| Compound | Symmetry | Case | Theory | Remark | Highest optical phonon frequency at Γ [1/cm] | expt. |
|---|---|---|---|---|---|---|
| CO2 | P42/mnm | at 1 GPa | rVV10 | without LO-TO splitting | 2277 | CO2 (alpha-CO2 (cubic), Pa-3): highest zone-centre phonon = 2344 cm⁻¹ (film, 65 K, infrared transmission spectroscopy) |